{"compound": "monoclinic Sb3GaSe4Te2", "space_group": "Cm", "method": "rev-vdW-DF2", "mean atomic volume [Å³ per atom]": 27.8}
{"compound": "tetragonal YSi2TaO8", "space_group": "I-4", "system": "neutral V_Si (site 1 of 2), pure-element reservoirs, 24-atom supercell", "method": "WC", "remark": "doubtful: it includes the strain energy of another functional's geometry", "formation enthalpy [eV]": 13.73}
{"compound": "corundum-type Ti2O3(0001) surface", "system": "d_slab = 4.7 Å", "method": "PBE", "DOS near E_F (about ±0.2 eV) [states/eV per atom]": 0.662}
{"compound": "trigonal ordered Ta0.25Nb0.75SSe", "space_group": "P3m1", "system": "N_S (site 1 of 4), 8.33% N doping", "method": "PBE+D3(BJ)", "remark": "doubtful", "DOS near E_F (about ±0.4 eV) [states/eV per atom]": 0.675}
{"compound": "KO3Br", "system": "thin film exposing the (11-20) face, thickness t ≈ 12 Å", "method": "PBE0@PBE", "calculated E_g [eV]": 6.30}
{"compound": "NiAs-type LaI", "experiment": "volume = 32.46 Å³/atom (diffraction)", "method": "PET-OMat-S (machine-learned potential)", "mean atomic volume [Å³ per atom]": 33.2}
{"compound": "CaCN2", "space_group": "R-3m", "method": "r2SCAN", "calculated E_g [eV]": 3.99}
{"compound": "ZrOSe", "space_group": "P213", "system": "(001) surface, 5.8 Å film", "method": "r2SCAN", "surface energy [J m⁻²]": 1.07}
{"compound": "alpha-cristobalite SiO2(001) surface", "system": "d_slab = 8.8 Å", "method": "PBEsol", "average nearest-neighbor distance [angstrom]": 1.591, "height difference between the highest and lowest nuclei in the film [angstrom]": 7.857, "shortest interatomic distance d_min [angstrom]": 1.520}
{"compound": "hexagonal LiS", "space_group": "P63/mmc", "method": "PBE+D3(BJ)", "enthalpy of formation [eV/atom]": -1.09}
{"compound": "trigonal HfSiC2", "space_group": "P3m1", "method": "PBE", "directionally averaged hole effective mass (harmonic mean) [m₀]": 1.045}
{"compound": "SnGeSSe3", "space_group": "P3m1", "system": "neutral Se vacancy (site 3 of 3), 24-atom cell", "method": "PBE+D3(BJ)", "mean radial displacement of the defect's first coordination shell (positive outward) [angstrom]": 0.141, "maximum displacement of a host atom from its unrelaxed position [angstrom]": 0.143}
{"compound": "monoclinic Hf2ZrWC4(010) surface", "space_group": "C2/m", "system": "d_slab = 4.8 Å", "method": "PBEsol", "average nearest-neighbor distance [angstrom]": 2.150, "height difference between the highest and lowest nuclei in the film [angstrom]": 3.371, "shortest interatomic distance d_min [angstrom]": 2.037}
{"compound": "monoclinic ordered Ge0.75Sn0.25", "space_group": "C2/m", "method": "PBEsol", "shortest distance between non-H atoms [angstrom]": 2.439}
{"compound": "ceria (CeO2)", "space_group": "Fm-3m", "system": "N_O, 25% N doping", "method": "LDA+SOC", "net spin magnetization integrated over the cell [Bohr magnetons]": 0.994, "largest local magnetic moment (spin contribution) [Bohr magnetons]": 0.586}
{"compound": "trigonal Sc2Ge2Te5", "space_group": "P-3m1", "system": "neutral V_Ge, 36-atom supercell", "method": "rev-vdW-DF2", "mean radial displacement of the defect's first coordination shell (positive outward) [angstrom]": -0.014, "maximum displacement of a host atom from its unrelaxed position [angstrom]": 0.294}
{"compound": "NbWSi4", "space_group": "Cmmm", "system": "(010) surface, 16.1 Å film", "method": "PBE", "DOS near E_F (about ±0.2 eV) [states/eV per atom]": 0.370}
{"compound": "HfSeS", "system": "two-dimensional structure", "method": "optB88-vdW", "remark": "doubtful: it includes the strain energy of another functional's geometry", "mixing enthalpy ΔH_mix with respect to HfS2 and HfSe2 in the same 2D structure [meV atom⁻¹]": 2.519}
{"compound": "thortveitite (Sc2Si2O7)", "system": "(110) facet, d_slab = 15.2 Å", "method": "PBE", "remark": "doubtful: it includes the strain energy of another functional's geometry", "surface energy [J m⁻²]": 0.78}
{"compound": "monoclinic La3Ag4Sn4", "space_group": "C2/m", "system": "Y_La (6-fold site), 1 of 9 replaced", "method": "r2SCAN", "DOS near E_F (about ±0.4 eV) [states/eV per atom]": 0.254}
{"compound": "monoclinic TaSn2S3Se3", "space_group": "Cm", "system": "two-dimensional structure, 2 layers thick", "method": "PBE+D3(BJ)", "remark": "doubtful", "E_vac − E_F [eV]": 5.43}
{"compound": "tetragonal In3P2Sb", "space_group": "I-4m2", "method": "PET-OMAD-S (machine-learned potential)", "mean atomic volume [Å³ per atom]": 28.2}
{"compound": "monoclinic ordered AlP0.2As0.6Sb0.2(010) surface", "space_group": "Cm", "system": "d_slab = 6.1 Å", "method": "r2SCAN+D3(BJ)", "EA [eV]": 4.99}
{"compound": "monoclinic Ge2BiSbTe5", "space_group": "Cm", "method": "MACE-MPA-0 (machine-learned potential)", "lowest optical phonon frequency at Γ (imaginary shown as negative) [cm⁻¹]": -73.70}